{"formula": "Fe2CoPt", "sg": "Cmcm", "xc": "PET-OMat-S (machine-learned potential)", "energy of formation [eV/atom]": -0.07}
{"formula": "Pt2HgTe3", "sg": "P-3m1", "xc": "MACE-MPA-0 (machine-learned potential)", "elastic constant C44 [GPa]": 3.06, "Poisson's ratio (Hill average)": 0.408}
{"formula": "NbTiN2", "sg": "P3m1", "xc": "PET-OMat-S (machine-learned potential)", "elastic constant C44 [GPa]": 41.91}
{"formula": "Nb₂CN", "sg": "P3̄m1, No. 164", "case": "P-3m1 order with 8% unlike pairs", "xc": "PBEsol", "volume [Å³/atom]": 10.7}
{"formula": "Ca6PBiCl6", "sg": "P4/mmm", "xc": "PBE", "hole mass (harmonic mean over directions) [m_e]": 0.381, "shear modulus (Hill average) [GPa]": 22.58, "Young's modulus (Hill average) [GPa]": 55.57, "elastic constant C11 [GPa]": 79.49, "elastic constant C12 [GPa]": 12.03}
{"formula": "zirconium ditelluride", "sg": "P3̄m1, No. 164", "xc": "r2SCAN+rVV10", "energy of formation [eV/atom]": -1.06, "lab value": "formation enthalpy -294.1 kJ/mol (powder, 298.15 K, fluorine combustion calorimetry)"}
{"formula": "ordered Na₀.₈Li₀.₂F", "sg": "I4/mmm, No. 139", "case": "+2% biaxial strain in the (001) plane", "xc": "PET-MAD-S 1.6 (machine-learned potential)", "volume [Å³/atom]": 11.9}
{"formula": "Ga₇P₆As", "sg": "Imm2, No. 44", "case": "+1% uniaxial strain along [100]", "xc": "PBE", "calculated band gap [eV]": 1.29}
{"formula": "paraelectric LN", "xc": "SCAN", "calculated smallest direct gap [eV]": 3.104, "lab value": "LiNbO3 (R3c): smallest direct gap 4.3 eV (single crystal, 298 K, direct transition)"}
{"formula": "NbSi₃C₂Ge₂", "sg": "P3m1, No. 156", "case": "on the lattice of PbSi3C2Ge2", "xc": "vdW-DF-cx", "density of states within about 0.4 eV of the Fermi level [states/eV per atom]": 0.442}
{"formula": "Mg₃Si₂GeAs₆", "sg": "P31m, No. 157", "xc": "PBEsol", "volume [Å³/atom]": 24.3}
{"formula": "SrCuOSe", "sg": "Cmcm, No. 63", "xc": "PBEsol", "bulk modulus [GPa]": 51}
{"formula": "ordered Sn₀.₂Si₀.₈", "sg": "Cm, No. 8", "case": "-1% biaxial strain in the (010) plane", "xc": "PBE", "remark": "doubtful: the gap is so narrow that the bands may be inverted", "mean electron mass [m_e]": 0.31}
{"formula": "Ca₄ZnO₅", "sg": "R3̄m, No. 166", "xc": "SevenNet-l3i5 (machine-learned potential)", "energy of formation [eV/atom]": -2.60}
{"formula": "ferrous sulfide", "case": "freestanding sheet", "xc": "LDA", "work function [eV]": 5.05}
{"formula": "ReCrO₄", "sg": "Immm, No. 71", "case": "+2.25% uniaxial strain along [001]", "xc": "MACE-MPA-0 (machine-learned potential)", "volume [Å³/atom]": 11.0, "lab value": "unstrained ReCrO4 (C2/m): volume 10.23 Å³/atom (diffraction)"}